DFT results

Calculations on rock-salt ZrC in Fm-3m (+3% biaxial strain in the (110) plane) with MS2 yield an electronic DOS in a window of about ±0.2 eV centered on the Fermi energy of 0.143 states/eV per atom, a strain energy per atom of 34.99 meV/atom and a mean biaxial stress (tension positive) of 13.87 GPa. With SCAN, we obtain for LaAlSn in P-6m2 an electronic DOS in a window of about ±0.2 eV centered on the Fermi energy of 0.210 states/eV per atom. With r2SCAN+rVV10, we obtain for hexagonal AlCo3Ge2 (aluminum cobalt germanide) in P6/mmm an electronic DOS in a window of about ±0.2 eV centered on the Fermi energy of 0.643 states/eV per atom, a spin polarization near the Fermi level of -52.54 % and a highest spin magnetic moment among all atomic sites of 0.220 μB. With DFT-LDA, we obtain for Ir (-0.75% uniaxial strain along [111]) an electronic DOS in a window of about ±0.2 eV centered on the Fermi energy of 0.904 states/eV per atom, a mean Fermi speed of 7.988 10⁵ m/s, a polarization-averaged intraband plasma energy of 10.82 eV, an intraband plasma frequency ωp (E ∥ ab) of 10.83 eV, a c-axis Drude plasma frequency of 10.78 eV and a bulk resistivity × MFP, directional mean of 3.674 10⁻¹⁶ Ω m². In the lab, Ir (Fm-3m) shows a product of resistivity and mean free path of 3.8 10⁻¹⁶ Ω m² (film, 295 K, by Fuchs' model, Fuchs-Sondheimer fit of resistivity against thickness). With vdW-DF-cx, we obtain for tetragonal V3S2 (vanadium sulfide) in I4/mmm an electronic DOS in a window of about ±0.2 eV centered on the Fermi energy of 0.686 states/eV per atom. With HSE06 hybrid DFT, we obtain for orthorhombic intermetallic PdIn in Pnma an electronic DOS in a window of about ±0.2 eV centered on the Fermi energy of 0.292 states/eV per atom. Calculations on tetragonal intermetallic Ir4Ga3Al in P4/mmm with HSE06 hybrid DFT yield an electronic DOS in a window of about ±0.2 eV centered on the Fermi energy of 0.193 states/eV per atom. With DFT (PBEsol), we obtain for InCrO2 in R-3m an electronic DOS in a window of about ±0.2 eV centered on the Fermi energy of 0.322 states/eV per atom, a mean Fermi speed of 2.467 10⁵ m/s, a Hill-averaged shear modulus GH of 58.07 GPa, a VRH Young's modulus of 152.3 GPa, an elastic stiffness c11 of 249.0 GPa and an elastic stiffness c12 of 103.5 GPa. Calculations on tetragonal intermetallic MnOsAl in P4/nmm with PBEsol+SOC yield an electronic DOS in a window of about ±0.2 eV centered on the Fermi energy of 0.895 states/eV per atom. Calculations on ScZrRuPt in F-43m (-1% biaxial strain in the (001) plane) with SOGGA yield an electronic DOS in a window of about ±0.2 eV centered on the Fermi energy of 0.698 states/eV per atom, a mean Fermi speed of 4.452 10⁵ m/s, a strain energy per atom of -1.431 meV/atom and a mean biaxial stress (tension positive) of 0.882 GPa. With DFT (PBEsol), we obtain for WNb2Mo3 in Cmmm an electronic DOS in a window of about ±0.2 eV centered on the Fermi energy of 0.525 states/eV per atom, a Hill-averaged shear modulus GH of 105.9 GPa, a VRH Young's modulus of 278.7 GPa, a polarization-averaged intraband plasma energy of 7.372 eV, a bulk resistivity × MFP, directional mean of 7.643 10⁻¹⁶ Ω m² and a Poisson's ratio (Hill) of 0.316. Calculations on tetragonal BaIn2O2 (barium indium oxide) in I41/amd (on the lattice of BaAu2O2) with r2SCAN meta-GGA yield an electronic DOS in a window of about ±0.2 eV centered on the Fermi energy of 0.592 states/eV per atom. With HISS, we obtain for In5PAs2Sb2 in C2/m an electronic DOS in a window of about ±0.2 eV centered on the Fermi energy of 0.340 states/eV per atom. With HSE06 hybrid DFT, we obtain for orthorhombic intermetallic Ta4Nb4MnFe in Cmmm (+1.6% uniaxial strain along [010]) an electronic DOS in a window of about ±0.2 eV centered on the Fermi energy of 0.551 states/eV per atom and a σ_uniaxial (tensile > 0) of 3.383 GPa. Calculations on Fe2Co3Si in P-3m1 with r2SCAN meta-GGA yield an electronic DOS in a window of about ±0.2 eV centered on the Fermi energy of 0.268 states/eV per atom, a spin polarization near the Fermi level of 9.42 % and a highest spin magnetic moment among all atomic sites of 3.136 μB. With HSE06 hybrid DFT, we obtain for orthorhombic MoWGe4 (molybdenum tungsten germanide) in Cmmm an electronic DOS in a window of about ±0.2 eV centered on the Fermi energy of 0.079 states/eV per atom. With DFT-LDA, we obtain for rhombohedral Nb2AsP in R3m (on the lattice of Hf2AsP) an electronic DOS in a window of about ±0.2 eV centered on the Fermi energy of 0.881 states/eV per atom and a mean Fermi speed of 4.050 10⁵ m/s. Calculations on tetragonal LaCuP (lanthanum copper phosphide) in I41md (on the lattice of LaRhP) with vdW-DF-cx yield an electronic DOS in a window of about ±0.2 eV centered on the Fermi energy of 0.665 states/eV per atom. With r2SCAN meta-GGA, we obtain for CoMgSb in F-43m an electronic DOS in a window of about ±0.2 eV centered on the Fermi energy of 0.879 states/eV per atom, a mean Fermi speed of 4.544 10⁵ m/s, a polarization-averaged intraband plasma energy of 5.414 eV and a bulk resistivity × MFP, directional mean of 8.402 10⁻¹⁶ Ω m². Calculations on cubic intermetallic NbCoNiAl in F-43m (at 4.5 GPa) with r2SCAN meta-GGA yield an electronic DOS in a window of about ±0.2 eV centered on the Fermi energy of 0.678 states/eV per atom, a mean Fermi speed of 2.942 10⁵ m/s, a spin polarization near the Fermi level of -53.63 % and a highest spin magnetic moment among all atomic sites of 1.397 μB. Calculations on tetragonal intermetallic YAg2 in I4/mmm with optPBE-vdW yield an electronic DOS in a window of about ±0.2 eV centered on the Fermi energy of 0.428 states/eV per atom, a mean Fermi speed of 5.670 10⁵ m/s, a polarization-averaged intraband plasma energy of 4.508 eV, an intraband plasma frequency ωp (E ∥ ab) of 4.677 eV, a c-axis Drude plasma frequency of 4.151 eV and a bulk resistivity × MFP, directional mean of 15.82 10⁻¹⁶ Ω m². Calculations on tetragonal intermetallic Ag2Ru5 in I4/mmm with vdW-DF2 yield an electronic DOS in a window of about ±0.2 eV centered on the Fermi energy of 1.077 states/eV per atom. With DFT-LDA, we obtain for trigonal intermetallic SrGdAu2Ga2 in P-3m1 an electronic DOS in a window of about ±0.2 eV centered on the Fermi energy of 0.627 states/eV per atom, a spin polarization near the Fermi level of -14.49 % and a highest spin magnetic moment among all atomic sites of 6.923 μB. With HSE06 hybrid DFT, we obtain for trigonal HfTaGaC (hafnium tantalum gallium carbide) in P-3m1 an electronic DOS in a window of about ±0.2 eV centered on the Fermi energy of 0.240 states/eV per atom. Calculations on trigonal HfAlSi (hafnium aluminum silicide) in P3212 with r2SCAN meta-GGA yield an electronic DOS in a window of about ±0.2 eV centered on the Fermi energy of 0.682 states/eV per atom. With DFT (PBEsol), we obtain for CdSm2Y in P4mm an electronic DOS in a window of about ±0.2 eV centered on the Fermi energy of 4.374 states/eV per atom, a mean Fermi speed of 0.652 10⁵ m/s, a spin polarization near the Fermi level of 77.16 % and a highest spin magnetic moment among all atomic sites of 6.144 μB. Calculations on Ir5Pt3 in P4/mmm with r2SCAN+SOC yield an electronic DOS in a window of about ±0.2 eV centered on the Fermi energy of 1.239 states/eV per atom. With r2SCAN meta-GGA, we obtain for CsTcF6 in Fm-3m an electronic DOS in a window of about ±0.2 eV centered on the Fermi energy of 2.089 states/eV per atom. With revTPSS, we obtain for cubic intermetallic ScZrRuZn in F-43m an electronic DOS in a window of about ±0.2 eV centered on the Fermi energy of 0.718 states/eV per atom. With rSCAN, we obtain for cubic intermetallic MgZrPd2 in Fm-3m an electronic DOS in a window of about ±0.2 eV centered on the Fermi energy of 0.612 states/eV per atom and a mean Fermi speed of 5.412 10⁵ m/s. With HSE06 hybrid DFT, we obtain for hexagonal intermetallic TaNi2 in P6/mmm an electronic DOS in a window of about ±0.2 eV centered on the Fermi energy of 0.800 states/eV per atom and a mean Fermi speed of 5.257 10⁵ m/s. Calculations on orthorhombic intermetallic AlTiZnGa in Pmmm with HSEsol yield an electronic DOS in a window of about ±0.2 eV centered on the Fermi energy of 0.226 states/eV per atom and a mean Fermi speed of 8.251 10⁵ m/s.